Computed values

Crystal; Space group; System; Method; Remark; Result; lab value
GeSi₇; No. 215; -; a fit to the RPA's screening (on r2SCAN's bands); -; inverse range of the screening 1.22 Å⁻¹; -
(101)-oriented RaP₈ surface; No. 2; -; r2SCAN meta-GGA; -; surface energy 0.5 J/m²; -
Mg2Co3Si; R-3m; -; r2SCAN meta-GGA; the magnetic order is undecided; "largest atomic moment 1.58 μB; magnetisation 0.00 T; size of the spin polarisation at Fermi level 0.00 %; lead of parallel spins over the best other order -1 meV per magnetic atom"; -
Sb₃Te₂; No. 164; -; r2SCAN meta-GGA; -; magnetic moment 0.0 μB per atom; -
(001)-oriented GaHf₂Sb₃ surface; No. 115; -; r2SCAN meta-GGA; -; surface energy 0.8 J/m²; -
Bi₃Np; No. 139; -; r2SCAN meta-GGA; -; "shear modulus 16 GPa; Young's modulus 43 GPa"; -
OsNiTa; No. 194; -; r2SCAN meta-GGA; -; "density 17.14 g/cm³; energy above competing phases -52 meV/atom; cohesive energy 7.29 eV/atom; states at Fermi level 0.39 per eV per atom"; -
Sn₅Se₇; No. 12; -; r2SCAN meta-GGA; -; volume 28 Å³ per atom; -
iron(II) tantalate; No. 136; -; HSE06 hybrid DFT; without scattering by spins; "lattice thermal conductivity along a at 300 K by the Boltzmann equation in HSE06 6.19 W/(m K); lattice thermal conductivity along b at 300 K by the Boltzmann equation in HSE06 6.19 W/(m K); lattice thermal conductivity along c at 300 K by the Boltzmann equation in HSE06 5.13 W/(m K); mean lattice thermal conductivity with one isotope of each element at 300 K by the Boltzmann equation in HSE06 5.85 W/(m K); lattice thermal conductivity in its best direction at 300 K by the Boltzmann equation in HSE06 6.19 W/(m K)"; -
GaCd₂AgTe₄; No. 121; temperature: 300; DFT (PBEsol); -; lattice thermal conductivity along c at 300 K by the Boltzmann equation in PBEsol 2.77 W/(m K); -
La₂TeS₂; No. 164; -; r2SCAN meta-GGA; -; lattice thermal conductivity in its best direction at 300 K by the Boltzmann equation in r2SCAN 4.46 W/(m K); -
Ti₂In₂O₇; No. 227; -; HSE06 hybrid DFT; -; formation energy -2.4 eV per atom; -
(111̄)-oriented In₂Ag₂Te₃S surface; No. 5; -; r2SCAN+rVV10; -; surface energy 0.4 J/m²; -
BiAgPd₃; No. 11; -; r2SCAN+rVV10, with independent particles; -; "film's extinction coefficient k at 193 nm 1.57; film's refractive index n at 193 nm 1.45; thickness for an optical density of 3 at 193 nm 70 nm"; -
B33 AlZr; -; -; r2SCAN meta-GGA; -; bulk modulus 115 GPa; -
Ti₅Si₃N; No. 193; start: r²SCAN; G₀W₀@r2SCAN; -; "lifetime of electrons at 2 eV by G0W0 5.5 fs; inelastic mean free path of electrons at 2 eV by G0W0 1.2 nm; lifetime of holes at 2 eV by G0W0 6.5 fs; inelastic mean free path of holes at 2 eV by G0W0 1.4 nm; inelastic mean free path of electrons at 5 eV by G0W0 0.3 nm"; -
Ruddlesden-Popper Ti₂Ca₃O₇; -; -; HSE06 hybrid DFT; -; formation energy -3.2 eV per atom; formation enthalpy -3950.5 kJ/mol, or -3.412 eV/atom (298 K)
Ti₃MgLa₂Sr₂O₁₂; No. 1; carriers: electrons; HSE06 hybrid DFT; -; "electron mass in HSE06, in the lightest direction 0.54 mₑ; assured density-of-states mass of the electrons in HSE06 1.65 mₑ; complexity factor of the electrons in HSE06 3.3; assured complexity factor of the electrons in HSE06 2.6; least vertical distance from the electrons' band to the next, near its edge, in HSE06 0.57 eV; least vertical distance from the electrons' band to the next, near its edge, in HSE06, up to 5 eV 0.57 eV"; -
SnCdTl₂Te₄; No. 121; temperature: 900, carriers: electrons, doping: 19; strained cells' stresses (r2SCAN+rVV10); -; longitudinal modulus, as AMSET was given it 46 GPa; -
ScSbTe; No. 62; -; r2SCAN+rVV10; -; "density 6.47 g/cm³; energy above competing phases 65 meV/atom; cohesive energy 4.16 eV/atom"; -
zirconium tin carbide MAX phase; No. 194; -; r2SCAN meta-GGA; -; "spin polarisation of the current, negative for the minority spin 0.00 %; lowest plasma frequency of any direction 3.72 eV; highest plasma frequency of any direction 5.41 eV; resistivity times mean free path 14.7 10⁻¹⁶ Ω m²; resistivity times mean free path, along the best axis 12.5 10⁻¹⁶ Ω m²; resistivity times mean free path, along the worst axis 23.0 10⁻¹⁶ Ω m²"; -
Ti₄ScN₆; No. 12; -; r2SCAN meta-GGA; -; volume 10 Å³ per atom; -
ZnCd₂Se₃; No. 9; -; HSE06 hybrid DFT; -; computed band gap 1.7 eV; ZnCd2Se3 (alloy, P63mc): band gap 1.99 eV (295 K, photoluminescence)
NiV₂Ti₂; No. 139; -; r2SCAN meta-GGA; -; bulk modulus 166 GPa; -